Simulation summary

r2SCAN, averaged at 300 K predicts that InSbBr$_{6}$ (C2) has a ⟨m$_{h}$*⟩ of 1.89 m_0.

r2SCAN meta-GGA gives Ag2ThF6 (P-62m, no. 189) a net magnetization of 0.00 Bohr magnetons per atom.

r2SCAN meta-GGA predicts that NbRhSi (Pnma) has a solar-weighted absorptance of a planar surface of 43 %, a Q$_{LSP}$ (−ε′/ε″) at 633 nm of 0.00, a reflectance R at λ = 633 nm of 58 %, a T$_{vis}$ (daylight, 10 nm thick film) of 18 %, a variation of reflectance R with polarisation at 633 nm of 1 points and a mean imaginary relative permittivity ε″ due to interband transitions in the 800–2500 nm range of 38.6.

r2SCAN meta-GGA predicts that BaInSn (P3m1) has a mean atomic volume of 35.6 Å³/atom.

G0W0@r2SCAN predicts that Ba2AgF7 (C2/m) has a calculated minimum direct gap minus fundamental gap from G0W0, excluding exciton binding of 0.00 eV.

r2SCAN+rVV10 predicts that CsAlTiO4 (I-4) has a net magnetization of 0.00 Bohr magnetons per atom.

HSE06 hybrid DFT predicts that RbKSiF$_{6}$ (F$\bar{4}$3m) has a calculated band gap of 9.70 eV.

r2SCAN meta-GGA gives NaLi$_{3}$SiO$_{4}$ (P4$_{2}$) a ΔE$_{f}$ of -2.50 eV atom⁻¹.

r2SCAN+rVV10 gives Hg$_{3}$ZrSe$_{2}$Br$_{6}$ (C2/c) a net magnetization of 0.00 Bohr magnetons per atom.

anisotropic Eliashberg theory in PBEsol predicts that Ca2Ti2P2H (I4/mmm) has a superconducting transition temperature from anisotropic Eliashberg theory of 0.0 K.

HSE06 hybrid DFT gives hexagonal InGaO$_{3}$ a mean atomic volume of 11.5 Å³/atom. When it is measured, the volume is 11.42 Å³/atom (diffraction).

DFT (PBE) predicts that Li3AuN4 (P4/mmm, no. 123) has a mass per unit volume of 5.09 g/cm³, a ΔE vs. competing phases of 45 meV per atom, a cohesive energy of 3.84 eV atom⁻¹ and an electronic density of states at the Fermi level N(E$_{F}$) of 0.34 per eV per atom.

r2SCAN with independent particles and HSE06's gap, at long wavelengths gives Ba$_{2}$NiO$_{3}$ (Immm) (gap: HSE06, wavelength: 589, thickness: 500) a static refractive index in the independent-particle approximation of 2.09 and a long-wavelength birefringence in the independent-particle approximation of 0.091.

r2SCAN+D4 predicts that Ge$_{3}$Si$_{2}$H$_{2}$I$_{2}$ (P$\bar{3}$m1) has a mean atomic volume of 23.6 Å³/atom.

r2SCAN meta-GGA predicts that CaCd2P2 (P-3m1) has a mass per unit volume of 4.84 g/cm³ and a cohesive energy of 2.92 eV atom⁻¹. Measurements on it find a density of 4.87 g/cm³ (CaAl2Si2 type, X-ray density, X-ray diffraction).

r2SCAN meta-GGA predicts that W5SiB2 (I4/mcm) (substrate: MgO(001)) has a misfit strain for the best simple lattice match to MgO(001) of 1.8 %, a strain ε of the best symmetry-retaining coincidence lattice with MgO(001) of 1.8 %, an epitaxial strain on MgO(001) (best simple symmetry-preserving lattice match) of 1.8 % and a minimum matching area on MgO(001) within 2% lattice mismatch of 35 Å².

r2SCAN+rVV10 predicts that K$_{5}$Sb$_{4}$ (C2/m) has a mass per unit volume of 3.25 g/cm³, a ΔE vs. competing phases of -6 meV per atom, a cohesive energy of 2.33 eV atom⁻¹ and an electronic density of states at the Fermi level N(E$_{F}$) of 0.20 per eV per atom.

derived from perturbation theory for the dielectric response (r2SCAN) gives K$_{6}$PdTe$_{2}$ (P$\bar{6}$2m) a greatest of the three principal refractive indices of 2.15 and a ⟨Z*⟩(Pd) of -1.46 e.

HSE06 hybrid DFT gives K$_{2}$Ca$_{2}$NF$_{3}$ (R$\bar{3}$m) a calculated minimum direct band gap of 2.50 eV.

PBEsol, from the optical spectrum predicts that Zr$_{4}$P$_{3}$Te (P$\bar{6}$m2) (wavelength: 633, thickness: 10) has a conduction-electron plasma energy of 3.79 eV.

r2SCAN+rVV10 predicts that HgBr (I4/mmm) has a ΔE$_{f}$ of -0.49 eV atom⁻¹. In experiments on it, the formation enthalpy is -49.42 kcal/mol for Hg2Br2, or -0.5358 eV/atom (298 K).

DD-r2SCANH with spin-orbit coupling gives MgSn(BO$_{3}$)$_{2}$ (R$\bar{3}$) a calculated band gap of 7.70 eV.

vdW-DF3-opt2 gives strontium monohydride (SrH) (P4/nmm) a ΔE$_{f}$ of -0.45 eV atom⁻¹.

r2SCAN meta-GGA gives thallium bismuth sulfide (TlBiS$_{2}$) (R$\bar{3}$m) (remark: without LO-TO splitting) a maximum zone-center phonon frequency (no LO-TO splitting) of 243 cm^-1.

r2SCAN meta-GGA gives LiSc$_{3}$O$_{4}$ (Pm$\bar{3}$m) a mean atomic volume of 10.4 Å³/atom.

r2SCAN+rVV10 gives Rh2HgTe (P-6m2) a net magnetization of 0.00 Bohr magnetons per atom.

HSE06 hybrid DFT gives In$_{4}$GeSiS$_{4}$ (P2$_{1}$/m) a ΔE$_{f}$ of -0.50 eV atom⁻¹.

HSE06 hybrid DFT gives infinite-layer SrFeO$_{2}$ a calculated band gap of 1.69 eV.

r2SCAN meta-GGA predicts that NbSeCl (R3m) has a mean atomic volume of 22.0 Å³/atom.

the Bethe-Salpeter equation (on r2SCAN's bands, from G0W0's gap) predicts that aluminum phosphite (Al$_{2}$(HPO$_{3}$)$_{3}$) (P6$_{3}$/m) (gap: G0W0) has a calculated first bright exciton energy (based on the G0W0 gap) of 9.10 eV.

HSE06 hybrid DFT gives Sr$_{2}$SnSiO$_{6}$ (Fm$\bar{3}$m) a calculated minimum direct band gap of 3.68 eV.

PBEsol, for the best-conducting or the mean polarisation predicts that PdTe2 (Pa-3) (wavelength: 250, thickness: 10) has a lowest plasmon energy (best-conducting or mean polarization) of 5.49 eV.